Calculated properties

Q: What does PET-OMat-S (machine-learned potential) give for Co₈Mn₄Ge₃Si (R3̄m)?
A: The elastic constant C44 is 78.26 GPa, the Poisson's ratio (Hill average) is 0.304, the longitudinal speed of sound in a polycrystal is 6.203 km/s, the transverse speed of sound in a polycrystal is 3.289 km/s and the elastic Debye temperature is 482.8 K.

Task: estimate the r2SCAN result for Co₄WTa₅ (P4/mmm).
Answer: density of states within about 0.2 eV of the Fermi level 1.042 states/eV per atom

Task: estimate the LDA result for titanium(IV) sulfide (TiS₂) (P6₃mc).
Answer: shear modulus (Hill average) 29.53 GPa, Young's modulus (Hill average) 74.23 GPa, elastic constant C11 160.6 GPa, elastic constant C12 32.84 GPa, elastic constant C13 15.90 GPa and elastic constant C33 61.21 GPa

Q: What does WC give for Ni₉Co₂Fe (P4/mmm) (P = 4 GPa)?
A: The net moment is 1.0 μB/atom.

Task: estimate the HSE06 result for Mn2S3 (R-3c).
Answer: largest spin moment on one atom 3.486 μB

Q: What does BEEF-vdW give for SrBa₃Ge₂O₈ (Amm2) (under +3% shear between [100] and [010])?
A: The mean electron mass is 0.43 m_e.

Task: estimate the HSE06 result for K2NiF4-type C2S (P = 8 GPa).
Answer: theoretical band gap 6.1 eV

Task: estimate the PET-OMat-S (machine-learned potential) result for BiAu₂In (Pmma).
Answer: volume 25 Å³/atom

Task: estimate the PBEsol result for CdNi₆Ta (P4/mmm).
Answer: volume 12 Å³/atom

In the lab, unstrained CuDyOSe (P4/nmm) shows c = 8.709 Å.
Q: What does PBEsol give for CuDyOSe (P4/nmm) ((100) in-plane biaxial strain of -2.25%)?
A: The lattice constant c is 8.381 Å, the density is 8.638 g/cm³, the mean distance to the nearest neighbour is 2.329 Å, the shortest distance from O to its first shell of neighbours is 2.205 Å, the longest distance from O to its first shell of neighbours is 2.242 Å and the strain normal to the (100) plane is 1.241 %.

As measured, ZnZr (Pm-3m) has a volume of 18.56 Å³/atom (diffraction).
Q: What does PET-OMat-S (machine-learned potential) give for ZnZr (Pm-3m)?
A: The volume is 19 Å³/atom.

Q: What does PBEsol give for Ca₂Sr₂Sb₂S (I4/mmm) (remark: without LO-TO splitting)?
A: The top optical phonon is 414 cm-1.

Task: estimate the PBEsol result for CrTi₂ (I4/mmm) ((001) in-plane biaxial strain of +1.5%).
Answer: theoretical band gap 0.0 eV

Q: What does PBEsol give for Sn₅GaMn₆Zr (P6̄m2) (constrained to the ZrMn₆GaPb₅ lattice)?
A: The net moment is 1.0 μB/atom.

Q: What does EV93 give for Zn₃NaTlO₄ (Cm) (remark: doubtful)?
A: The hole mass (harmonic mean over directions) is 1.694 m_e.

Task: estimate the r2SCAN result for Ni₄TiZrHfAs₃P (Pm) ((001) in-plane biaxial strain of +2%).
Answer: longest distance from As to its first shell of neighbours 2.797 Å and strain normal to the (001) plane -1.460 %

Task: estimate the HSE06 result for VGaMg₂O₆ (R3) (constrained to the Mg₂InVO₆ lattice).
Answer: mean electron mass 1.23 m_e

Q: What does SevenNet-l3i5 (machine-learned potential) give for Sn₃Ag₂Ba (P6/mmm)?
A: The elastic constant C44 is 5.44 GPa, the Poisson's ratio (Hill average) is 0.423, the longitudinal speed of sound in a polycrystal is 2.901 km/s, the transverse speed of sound in a polycrystal is 1.062 km/s and the elastic Debye temperature is 118.2 K.

Task: estimate the HSE06 result for Ba4Zn2PNAs2 (Pm) (-0.5% biaxial strain in the (001) plane).
Answer: theoretical band gap 1.2 eV

Task: estimate the rMS-RPBEl result for ZrAg₂MgSe₄ (I4̄).
Answer: mean electron mass 0.96 m_e

Q: What does HSE06 give for GaTa₂ (I4/mmm) (constrained to the Ta₂Cd lattice)?
A: The theoretical band gap is 0.0 eV.

Q: What does r²SCAN+D3(BJ) give for C₁₀H₆As₄Te₄ (Fmmm)?
A: The density is 3.347 g/cm³, the mean distance to the nearest neighbour is 1.512 Å, the lattice constant a is 7.774 Å, the lattice constant b is 11.16 Å, the lattice constant c is 21.42 Å and the mean distance from the Te site to its first shell of neighbours is 1.665 Å.

Q: What does PBEsol give for WMnN₂ (P6₃/mmc)?
A: The Poisson's ratio (Hill average) is 0.249, the longitudinal speed of sound in a polycrystal is 6.850 km/s, the transverse speed of sound in a polycrystal is 3.959 km/s and the elastic Debye temperature is 624.8 K.

When Cl2 (orthorhombic, Cmce) at ambient pressure is measured, the density is 2.09 g/cm³.
Q: What does HSE06+D3 give for chlorine (Cl) (Pbca) (P = 6 GPa)?
A: The lattice constant a is 6.589 Å, the lattice constant b is 6.450 Å, the lattice constant c is 8.111 Å, the density is 2.733 g/cm³, the mean distance to the nearest neighbour is 1.962 Å and the shortest distance from Cl to its first shell of neighbours is 1.962 Å.